First-principles data

At the CHGNet 0.3.0 (machine-learned potential) level, IrMn3Ag2 in Pm (-1% (001) biaxial strain) shows an average volume per atom of 15.2 Å³ per atom. At the MACE-MPA-0 (machine-learned potential) level, K2Cd in P6/mmm shows an average volume per atom of 47.0 Å³ per atom. According to rVV10, C10H2I2O2S2 in P2_1/c (under 1.5 GPa) has an average volume per atom of 14.7 Å³ per atom. When C10H2I2O2S2 (P21/c) at ambient pressure is measured, the volume is 16.37 Å³/atom (93 K, diffraction). According to GGA-PBEsol, AgAu5Sn4Sb4 in P-1 (under 4 GPa) has an average volume per atom of 22.7 Å³ per atom.